First-principles data

| crystal | space group | case | functional | remark | result | experiment |
|---|---|---|---|---|---|---|
| ordered Hg0.5Mg0.5S | R3m | - | r²SCAN | - | unit-cell edge length a 4.107 Å; c lattice constant 19.95 Å; ρ_calc 4.939 g/cc; ⟨dNN⟩ 2.479 Å | - |
| ordered Cs0.5Rb0.5HCl2 | I422 | at a pressure of 0.5 GPa | HSE | - | unit-cell edge length a 7.227 Å; c lattice constant 8.650 Å; ρ_calc 2.663 g/cc; ⟨dNN⟩ 2.035 Å; minimum distance from Cl to its nearest neighbors 1.548 Å; largest Cl–ligand distance in the first coordination shell 1.548 Å | - |
| V2Pd3 | I4/mmm | - | r²SCAN | - | unit-cell edge length a 2.702 Å; c lattice constant 19.36 Å; ρ_calc 9.897 g/cc; ⟨dNN⟩ 2.661 Å; minimum distance from Pd to its nearest neighbors 2.651 Å; largest Pd–ligand distance in the first coordination shell 2.869 Å | - |
| Co6Sn5Al | Cmmm | spins ferromagnetic | r²SCAN | - | unit-cell edge length a 4.352 Å; lattice parameter b 13.10 Å; c lattice constant 6.150 Å; ρ_calc 9.224 g/cc; ⟨dNN⟩ 2.630 Å | - |
| La2FeCoO6 | R-3 | uniaxially strained by -2.25% along [0001] | r²SCAN | - | unit-cell edge length a 5.526 Å; c lattice constant 12.89 Å; ρ_calc 7.141 g/cc; ⟨dNN⟩ 2.030 Å; minimum distance from La to its nearest neighbors 2.438 Å; largest La–ligand distance in the first coordination shell 2.718 Å | - |
| Hf4ZrTi3O4 | Cm | +1.6% biaxial strain in the (010) plane | r²SCAN | - | unit-cell edge length a 10.26 Å; lattice parameter b 6.195 Å; c lattice constant 7.493 Å; ρ_calc 9.648 g/cc; ⟨dNN⟩ 2.239 Å; minimum distance from O to its nearest neighbors 2.168 Å | - |
| Nb6Cr5Ni | Immm | -3.6% uniaxial strain along [001] | r²SCAN | - | unit-cell edge length a 4.470 Å; lattice parameter b 6.205 Å; c lattice constant 12.57 Å; ρ_calc 8.346 g/cc; ⟨dNN⟩ 2.594 Å; minimum distance from Ni to its nearest neighbors 2.640 Å | - |
| Ta4AlW5 | P4/mmm | - | r²SCAN | - | unit-cell edge length a 3.277 Å; c lattice constant 15.39 Å; ρ_calc 16.78 g/cc; ⟨dNN⟩ 2.768 Å; minimum distance from Al to its nearest neighbors 2.686 Å; largest Al–ligand distance in the first coordination shell 3.277 Å | - |
| U4Te3O4 | I4/mmm | - | GGA-PBEsol | - | unit-cell edge length a 3.927 Å; c lattice constant 26.94 Å; ρ_calc 11.18 g/cc; ⟨dNN⟩ 2.534 Å; minimum distance from U to its nearest neighbors 2.253 Å; largest U–ligand distance in the first coordination shell 2.359 Å | a = 4.01, c = 27.54 Å (single crystal, single-crystal X-ray diffraction) |
| CoNi3Cu4 | R3m | - | r²SCAN | - | unit-cell edge length a 2.485 Å; c lattice constant 49.43 Å; ρ_calc 9.219 g/cc; ⟨dNN⟩ 2.472 Å | - |
| V5MnFe4 | P4/mmm | -1.5% biaxial strain in the (001) plane | GGA-PBEsol | - | unit-cell edge length a 2.795 Å; c lattice constant 14.46 Å; ρ_calc 7.834 g/cc; ⟨dNN⟩ 2.444 Å; minimum distance from Fe to its nearest neighbors 2.444 Å; largest Fe–ligand distance in the first coordination shell 2.463 Å | - |
| HfVO4 | C2/m | +1.6% equibiaxial strain in (001) | HSE | - | unit-cell edge length a 12.86 Å; lattice parameter b 3.915 Å; c lattice constant 6.566 Å; ρ_calc 6.177 g/cc; ⟨dNN⟩ 1.892 Å; minimum distance from V to its nearest neighbors 1.661 Å | - |
| PdAu4Ag3 | I4/mmm | +1.2% equibiaxial strain in (001) | r²SCAN | - | unit-cell edge length a 4.138 Å; c lattice constant 15.99 Å; ρ_calc 14.77 g/cc; ⟨dNN⟩ 2.867 Å; minimum distance from Au to its nearest neighbors 2.858 Å; largest Au–ligand distance in the first coordination shell 2.926 Å | - |
| Ta2MoS2Se4 | P3m1 | - | r2SCAN+D3(BJ) | - | unit-cell edge length a 3.358 Å; c lattice constant 19.61 Å; ρ_calc 7.268 g/cc; ⟨dNN⟩ 2.531 Å | - |
| YPd | Pnma | - | GGA-PBEsol | doubtful | unit-cell edge length a 6.859 Å | - |
| In3GaTe4 | Pmmm | - | r²SCAN | - | unit-cell edge length a 4.363 Å; lattice parameter b 6.143 Å; c lattice constant 8.704 Å; ρ_calc 6.582 g/cc; ⟨dNN⟩ 3.063 Å; minimum distance from Te to its nearest neighbors 3.059 Å | - |